Calculated properties

Y$_{2}$Ti$_{3}$MoO$_{12}$ [P2$_{1}$/c] by r2SCAN meta-GGA => volume 11.4 Å³/atom
Cu$_{2}$Zn$_{10}$H [P$\bar{3}$m1] by GGA-PBEsol => volume 12.7 Å³/atom
LiCu [Pm$\bar{3}$m] by r2SCAN meta-GGA => volume 12.4 Å³/atom
Na$_{2}$Ge$_{3}$P$_{3}$ [C2/m] by r2SCAN meta-GGA => volume 22.6 Å³/atom
Pd2TiIn [Fm-3m] by r2SCAN meta-GGA => volume 16.4 Å³/atom
ThRu$_{2}$B$_{2}$C [I4/mmm] by r2SCAN meta-GGA => volume 12.8 Å³/atom
Y$_{2}$Sc$_{4}$TlPbC$_{2}$ [I4/mmm] by r2SCAN meta-GGA => volume 20.4 Å³/atom
SiCH2Cl2 [#9] by r2SCAN+rVV10 => volume 16.1 Å³/atom
K$_{5}$V$_{3}$F$_{20}$ [P2$_{1}$/c] by r2SCAN+rVV10 => volume 13.8 Å³/atom
Cu$_{3}$SbTe$_{4}$ [I$\bar{4}$2m] by r2SCAN meta-GGA => volume 27.9 Å³/atom
AgCuSnS$_{3}$ [Cc] by r2SCAN meta-GGA => volume 22.0 Å³/atom
MgSc2O4 [Imma] by r2SCAN meta-GGA => volume 11.8 Å³/atom
HfSiO$_{4}$ [I4$_{1}$/amd] by r2SCAN meta-GGA => volume 10.8 Å³/atom; vs experiment: volume = 10.73 Å³/atom (diffraction)
Pb$_{3}$O$_{2}$(CO$_{3}$) [Pna2$_{1}$] by r2SCAN+rVV10 => volume 15.9 Å³/atom; vs experiment: Pb3O2(CO3) (Pnma): volume = 16.12 Å³/atom (diffraction)
NaBaCuO$_{3}$ [P2/m] by r2SCAN+rVV10 => volume 15.6 Å³/atom
CsCuH2 [C2/c] by r2SCAN meta-GGA => volume 19.5 Å³/atom
PrAg2Zn [Fm-3m] by r2SCAN meta-GGA => volume 21.3 Å³/atom
NaH$_{2}$S(SeH) [P2$_{1}$] by rev-vdW-DF2 => volume 17.6 Å³/atom
AuSn$_{2}$ [Pa$\bar{3}$] by r2SCAN meta-GGA => volume 25.1 Å³/atom; vs experiment: AuSn2 (Pbca): volume = 23.72 Å³/atom (diffraction)
LiRhS2 [R-3m] by r2SCAN meta-GGA => volume 15.9 Å³/atom
VBO$_{4}$ [I$\bar{4}$] by r2SCAN+rVV10 => volume 13.3 Å³/atom
K$_{2}$(NH$_{3}$)H$_{2}$ [Cm] by rev-vdW-DF2 => volume 15.5 Å³/atom
YThTe$_{4}$I [Pmm2] by r2SCAN+rVV10 => volume 39.1 Å³/atom
LaNb$_{3}$Pb [P4/nmm] by r2SCAN meta-GGA => volume 24.4 Å³/atom
YbCoH3 [Pm-3m] by r2SCAN meta-GGA => volume 8.6 Å³/atom
Rb$_{2}$Au$_{3}$Tl [Pmma] by r2SCAN meta-GGA => volume 29.7 Å³/atom; vs experiment: volume = 28.76 Å³/atom (293 K, diffraction)
Ga(NH2)F2 [C2221] by HSE06+D3 => volume 8.2 Å³/atom
CuFe$_{2}$InSe$_{4}$ [I$\bar{4}$2m] by r2SCAN meta-GGA => volume 23.5 Å³/atom
BiNb$_{2}$S$_{4}$ [R$\bar{3}$m] by r2SCAN meta-GGA => volume 21.0 Å³/atom
CsCl-type LuPd [Pm-3m] by r2SCAN meta-GGA => volume 20.1 Å³/atom; vs experiment: volume = 20.04 Å³/atom (diffraction)
Hf3N4 [C2/m] by r2SCAN meta-GGA => volume 13.1 Å³/atom; vs experiment: Hf3N4 (I-43d): volume = 10.75 Å³/atom (diffraction)
BiZnF$_{6}$ [P4/m] by r2SCAN+rVV10 => volume 16.7 Å³/atom